First-principles data

Compound; Space group; Case; Method; Result; observed
Os2 Re1 Ta2 Zr1; P4/mmm; compare: mixture; RPBE; "volume in RPBE 16.97 Å³ per atom; formation energy in RPBE -0.405 eV per atom"; -
Sb3 Zr5; P63/mcm; compare: elements; RPBE; "volume in RPBE 23.09 Å³ per atom; formation energy in RPBE -0.647 eV per atom; largest moment on an atom in RPBE 0.00 μB"; -
Be28Al3C14N3; Imm2; compare: mixture; RPBE; "volume in RPBE 7.44 Å³ per atom; formation energy in RPBE -0.297 eV per atom"; -
zinc metasilicate (ZnSiO3); Cmme; compare: mixture; RPBE; "volume in RPBE 14.74 Å³ per atom; formation energy in RPBE -2.105 eV per atom"; "ZnSiO3 (C2/c): volume = 11.05 Å³/atom (diffraction); ZnSiO3 (phase not stated): formation enthalpy = -1260 kJ/mol (298 K)"
anti-bixbyite beryllium phosphide; -; compare: elements; RPBE; "volume in RPBE 13.53 Å³ per atom; formation energy in RPBE -0.241 eV per atom"; -
TlCuS; P4/nmm; compare: structure; RPBE; "volume in RPBE 29.30 Å³ per atom; formation energy in RPBE -0.241 eV per atom"; formation enthalpy = -88.31 kJ/mol (298 K, EMF of cells with a Cu+ solid electrolyte)
Bi2 Cu1 La1; P4/nmm; compare: mixture; RPBE; "volume in RPBE 27.94 Å³ per atom; formation energy in RPBE -0.537 eV per atom"; -
AlB2-type TaB2; P6/mmm; compare: mixture; RPBE; "volume in RPBE 9.35 Å³ per atom; formation energy in RPBE -0.634 eV per atom"; volume = 8.98 Å³/atom (diffraction), formation enthalpy = -52 kcal/mol, or -0.752 eV/atom (AlB2 type, 298 K)
As1 I3 Ra3; Pmmm; compare: mixture; RPBE; "volume in RPBE 54.83 Å³ per atom; formation energy in RPBE -1.518 eV per atom"; -
Be1 O4 Sc1 Y1; Pnma; compare: mixture; RPBE; "volume in RPBE 12.14 Å³ per atom; formation energy in RPBE -3.143 eV per atom"; -
Hg3 O8 Re2 S2; R-3m; compare: mixture; RPBE; "volume in RPBE 26.77 Å³ per atom; formation energy in RPBE -1.084 eV per atom"; -
Bi1 Cs1 Hf2 O6; Pmc21; compare: mixture; RPBE; "volume in RPBE 17.41 Å³ per atom; formation energy in RPBE -2.409 eV per atom"; -
Rb2PtCl4; P4/mmm; compare: mixture; RPBE; "volume in RPBE 38.31 Å³ per atom; formation energy in RPBE -1.355 eV per atom"; -
thortveitite-type chromium(II) diphosphate; -; compare: mixture; RPBE; "volume in RPBE 13.34 Å³ per atom; formation energy in RPBE -1.796 eV per atom; largest moment on an atom in RPBE 3.04 μB"; Cr2P2O7 (C2/c): volume = 11.83 Å³/atom (140 K, diffraction)
double perovskite Ba2ScNbO6; -; compare: mixture; RPBE; "volume in RPBE 14.61 Å³ per atom; formation energy in RPBE -2.928 eV per atom"; -
bismuth copper oxytelluride (BiCuOTe); P4/nmm; compare: mixture; RPBE; "volume in RPBE 20.71 Å³ per atom; formation energy in RPBE -0.468 eV per atom"; -
Ge2 Ni2 Y1; I4/mmm; compare: unasked; RPBE; "volume in RPBE 16.71 Å³ per atom; formation energy in RPBE -0.665 eV per atom"; -
Hf3Pt4; R-3; compare: elements; RPBE; "volume in RPBE 18.46 Å³ per atom; formation energy in RPBE -1.081 eV per atom"; -
Lu1 Nb1 O6 Pb2; R3; compare: mixture; RPBE; "volume in RPBE 15.31 Å³ per atom; formation energy in RPBE -2.137 eV per atom"; -
Li2 Pt1; P6/mmm; compare: elements; RPBE; "volume in RPBE 14.10 Å³ per atom; formation energy in RPBE -0.537 eV per atom"; volume = 13.46 Å³/atom (diffraction)
Ba1 Ge4 Pd4; I422; compare: mixture; RPBE; "volume in RPBE 21.16 Å³ per atom; formation energy in RPBE -0.531 eV per atom"; -
cesium strontium bromide (CsSrBr3); Pnma; compare: mixture; RPBE; "volume in RPBE 45.79 Å³ per atom; formation energy in RPBE -2.030 eV per atom"; -
Ca1 H4 Rb2; I4/mmm; compare: mixture; RPBE; "volume in RPBE 23.07 Å³ per atom; formation energy in RPBE -0.269 eV per atom"; volume = 21.57 Å³/atom (diffraction)
N2 Te1 Zr2; I4/mmm; compare: structure; RPBE; "volume in RPBE 18.04 Å³ per atom; formation energy in RPBE -1.216 eV per atom"; -
H4 O4 Pb1; Fdd2; compare: mixture; RPBE; "volume in RPBE 9.88 Å³ per atom; formation energy in RPBE -0.760 eV per atom"; -
Li3NbO4; P2/c; compare: structure; RPBE; "volume in RPBE 9.93 Å³ per atom; formation energy in RPBE -2.284 eV per atom"; Li3NbO4 (C2/m): volume = 9.48 Å³/atom (300 K, diffraction)
Ge1 Hf1 Ni1; Pnma; compare: structure; RPBE; "volume in RPBE 15.84 Å³ per atom; formation energy in RPBE -0.700 eV per atom"; -
potassium tetrafluorozincate (K2ZnF4); Fd-3m; compare: structure; RPBE; "volume in RPBE 19.78 Å³ per atom; formation energy in RPBE -2.482 eV per atom"; K2ZnF4 (I4/mmm): volume = 15.42 Å³/atom (diffraction)
Ac2 Ba3 Sb2 Se3; R3m; compare: mixture; RPBE; "volume in RPBE 39.47 Å³ per atom; formation energy in RPBE -1.674 eV per atom"; -
S-MgCuAl2; -; compare: elements; RPBE; "volume in RPBE 17.06 Å³ per atom; formation energy in RPBE -0.180 eV per atom"; volume = 16.55 Å³/atom (diffraction), formation enthalpy = -63.3 kJ/mol
Hf5 Si3; P63/mcm; compare: mixture; RPBE; "volume in RPBE 18.94 Å³ per atom; formation energy in RPBE -0.714 eV per atom"; formation enthalpy = -559 kJ/mol (298 K)
N1 S1 U1; P4/nmm; compare: unasked; RPBE; "volume in RPBE 16.04 Å³ per atom; formation energy in RPBE -1.333 eV per atom; largest moment on an atom in RPBE 0.92 μB"; -